Sr₂TeCl₂ (space group R-3m) by r2SCAN+D3(BJ) => formation energy -2.49 eV/atom
NiAuAg₃In (space group P-6m2) by HSE06 => computed energy gap 0.00 eV
VCoSi (space group F-43m) by LDA => formation energy -0.65 eV/atom
cubic perovskite strontium ferrate(IV), +1% biaxial strain parallel to (111) by HSE06 => computed energy gap 0.00 eV; vs measured: SrFeO3 (Pm-3m): band gap = 0.0 eV (film, ellipsometry)
Au₇Ag₂In₂ (space group C2/m), uniaxially strained by +1% along [001] by MACE-MPA-0 (machine-learned potential) => average volume per atom 20.0 Å³ per atom
Ta₂PdSi₂ (space group P4/mbm) by rev-vdW-DF2 => computed energy gap 0.00 eV
TiPt₂Se₆ (space group C2/m) by r2SCAN+rVV10 => computed direct gap Eg,dir 0.347 eV
rhombohedral boron nitride, +4.5% shear, axes [1-100] and [11-20] by vdW-DF-C09 => electron band mass 0.49 m_0
Sb₂PTe₃ (space group Cm) by r2SCAN+D3(BJ) => average volume per atom 30.1 Å³ per atom
HfZrGa₂ (space group C2) by r2SCAN => lattice parameter a 20.27 Å, unit-cell parameter b 5.442 Å, c-axis lattice parameter 5.442 Å, density ρ 9.054 g/cm3, ⟨dNN⟩ 2.655 Å, β angle of the conventional unit cell 90.00 deg
Tl₂CdGeO₄ (space group I-4), in the K₂CdGeO₄ lattice by DD-RSH-CAM => computed energy gap 3.20 eV
In₃PAs₂ (space group Pm), Pm ordering, 50% unlike pairs by r2SCAN => formation energy -0.38 eV/atom
krypton (space group Fm-3m) by HSE06+BSE => ground-state direct-exciton binding energy 2.019 eV, energy of the first bright exciton 6.632 eV, BSE refractive index at 589 nm 1.479; vs measured: Kr (fcc, Fm-3m): exciton binding energy = 1.53 eV (Wannier series Rydberg, fitted for n >= 2); Kr (solid, Fm-3m): refractive index = 1.367 (at 589 nm, 67 K)
WPd₂Cu (space group Fmmm) by MACE-MPA-0 (machine-learned potential) => average volume per atom 14.3 Å³ per atom
Co₄Ni (space group Immm), under biaxial strain of +1.6% in the (100) plane, other dimensions fixed by BEEF-vdW => N(E) within ~0.2 eV of EF 1.198 states/eV per atom, spin polarization near the Fermi level -76.11 %, maximum local spin moment 1.751 Bohr magnetons, strain energy 7.559 meV atom⁻¹, mean in-plane normal stress in the tension-positive convention 6.824 GPa
Zr4N4BrClI2 (space group Ama2) by SOGGA => direction-averaged hole mass mh (harmonic mean) 0.445 m_0
TiV₆Mn₂ (space group C2/m) by r2SCAN => lattice parameter a 9.482 Å, unit-cell parameter b 2.914 Å, c-axis lattice parameter 8.948 Å, density ρ 6.658 g/cm3, ⟨dNN⟩ 2.477 Å, β angle of the conventional unit cell 110.8 deg
hexagonal iron germanide (space group P6/mmm), uniaxially strained by +1.6% along [11-20] by r2SCAN (remark: doubtful) => average volume per atom 14.9 Å³ per atom; vs measured: unstrained FeGe (P213): volume = 12.89 Å³/atom (diffraction)
Ta₄CoRh (space group F-43m) by r2SCAN (remark: not the ground state; doubtful) => formation energy 0.57 eV/atom
RuO2 (space group C2/m) by r2SCAN => average Ru-site bond length (6 nearest neighbors) 1.972 Å
ZrRu₆Si₅ (space group Cmmm) by HSE06 => formation energy -0.86 eV/atom
AgCo₄ (space group I4/m) by PET-OMat-S (machine-learned potential) => bulk modulus K 160 GPa
BaMgAg2Al (space group I-4m2), -0.5% uniaxial strain along [110] by vdW-DF-cx => N(E) within ~0.2 eV of EF 0.549 states/eV per atom
HgZn₇S₆Se₂ (space group P3m1) by SOGGA11-X => computed energy gap 3.93 eV
La₃Al₁₅Zr₅O₃₇ (space group Cc) by r2SCAN (remark: doubtful: the cell isn't fully relaxed) => electron band mass 5.33 m_0
Hf₄Ni (space group Ibam) by PBEsol => average volume per atom 19.3 Å³ per atom
Cd₄MnS₄Se (space group I-4), collinear AFM, moments changing sign from one (101) plane to the next by r2SCAN => density ρ 4.667 g/cm3, ⟨dNN⟩ 2.496 Å
EuNiCu₂ (space group R3m) by PET-OMat-S (machine-learned potential) => formation energy -0.12 eV/atom
Cd₂HgTe₃ (space group P3m1) by HSE06 => computed energy gap 0.48 eV
Ru₄SiGe (space group Pmn2₁) by PBEsol+DMFT => largest persistent d-electron local moment in the paramagnet 0.134 Bohr magnetons, maximum equal-time d-shell moment 1.522 Bohr magnetons, m*/m_band 1.197
BeZnSn₂As₄ (space group I-4) by HSE06 => computed energy gap 1.15 eV
Pb2SnI6 (space group R-3m) by PBE0 => computed energy gap 3.30 eV